Calculated properties

Compound	Space group	Functional	Result	experimental value
4H-SiC	P63mc, no. 186	PBEsol	V/N 10.3 Å^3/atom	SiC (R3m): volume 10.35 Å³/atom (diffraction)
InGaB3P5	Cm, no. 8	HSE06	electron effective mass 0.39 m_e	-